Computed values

Within r²SCAN, Ni4ZnAl3 (P4/mmm) is found to have an a-axis length of 2.862 Å, a unit-cell edge length c of 11.42 Å, a density of 6.765 g cm⁻³, an average nearest-neighbor distance ⟨dNN⟩ of 2.468 Å and a shortest interatomic distance d_min of 2.454 Å. Zinc at the palladium position (ZnPd) (site 3 of 4) in Ti₂Pd₉Ge (P4/mmm, No. 123) (1 in every 36 substituted) was studied in r²SCAN, where its a-axis length equals 3.906 Å, its unit-cell edge length c equals 11.60 Å, its avg. dopant–NN distance (12 neighbors) equals 2.730 Å and its ΔV/V (per-atom volumes) equals -0.084 %. Within r²SCAN, Mn substituting for Ti (site 1 of 3) in Ti3NbAl2N2 (P3m1) (1 in 12) is found to have an a-axis length of 2.983 Å, a unit-cell edge length c of 13.78 Å, an avg. dopant–NN distance (3 neighbors) of 2.132 Å and a ΔV/V (per-atom volumes) of -0.320 %. Within r²SCAN, Ti₁₀CuSb₅ (C2, No. 5) is found to have an a-axis length of 11.70 Å, a cell parameter along the b axis of 10.47 Å and a unit-cell edge length c of 5.214 Å. Ba₂MgGa₄Al₃ (P4̄m2, No. 115) was studied in r²SCAN, where its a-axis length equals 4.574 Å and its unit-cell edge length c equals 11.16 Å. Gallium at the niobium position (GaNb) in KNbO₃ (Amm2, No. 38) (1 in every 6 substituted) was studied in r²SCAN, where its a-axis length equals 3.990 Å, its cell parameter along the b axis equals 5.655 Å, its unit-cell edge length c equals 5.660 Å, its avg. dopant–NN distance (6 neighbors) equals 2.016 Å and its ΔV/V (per-atom volumes) equals -1.875 %. Within r²SCAN, Nb substituting for Co in Mn2CoAl (F-43m) (1 in 8) (remark: doubtful) is found to have an a-axis length of 5.947 Å, an avg. dopant–NN distance (8 neighbors) of 2.692 Å and a ΔV/V (per-atom volumes) of 2.070 %. ordered YZn₂Ga₀.₅Al₁.₅ (P4̄m2, No. 115) was studied in r²SCAN, where its a-axis length equals 4.105 Å and its unit-cell edge length c equals 10.79 Å. Within r²SCAN, Mg₂Pt (I4/mcm, No. 140) is found to have an a-axis length of 6.313 Å, a unit-cell edge length c of 5.645 Å, a density of 7.194 g cm⁻³, an average nearest-neighbor distance ⟨dNN⟩ of 2.707 Å and a shortest interatomic distance d_min of 2.707 Å. As measured, it has a = 6.334, c = 5.621 Å (cell quoted from ICSD entry 245120). Within r2SCAN+D3(BJ), BiSe2 (P-1) is found to have an a-axis length of 4.105 Å, a cell parameter along the b axis of 5.956 Å, a unit-cell edge length c of 8.030 Å, a density of 6.907 g cm⁻³, an average nearest-neighbor distance ⟨dNN⟩ of 2.586 Å and an average bond length from Bi to its 5 closest atoms of 2.904 Å. Mg8Cd8S4AsTe11 (C2) was studied in r²SCAN, where its a-axis length equals 12.68 Å, its cell parameter along the b axis equals 12.67 Å and its unit-cell edge length c equals 13.90 Å. Lead at the niobium position (PbNb) in NbAu₂ (P6/mmm, No. 191) (1 in every 9 substituted) was studied in r²SCAN, where its a-axis length equals 4.701 Å, its unit-cell edge length c equals 2.765 Å, its avg. dopant–NN distance (14 neighbors) equals 3.054 Å and its ΔV/V (per-atom volumes) equals 2.519 %. Ir substituting for Ru in RuCoNi2Al4 (P4/mmm) (1 in 4) was studied in PBEsol, where its a-axis length equals 5.728 Å, its unit-cell edge length c equals 2.932 Å, its avg. dopant–NN distance (14 neighbors) equals 2.691 Å and its ΔV/V (per-atom volumes) equals 0.144 %. HfZnGa2 (P4/mmm) was studied in r²SCAN, where its a-axis length equals 4.038 Å and its unit-cell edge length c equals 3.957 Å. Aluminum at the mercury position (AlHg) (site 1 of 2) in Cd₄Hg₂SSe₅ (R3, No. 146) (1 in every 4 substituted) was studied in r²SCAN, where its a-axis length equals 7.477 Å, its unit-cell edge length c equals 20.98 Å, its avg. dopant–NN distance (4 neighbors) equals 2.408 Å and its ΔV/V (per-atom volumes) equals -0.910 %. Within PBEsol, full-Heusler MnCo₂Sn is found to have an a-axis length of 5.900 Å. Experiment gives MnCo2Sn (Fm-3m) a = 5.985 Å (D0_3).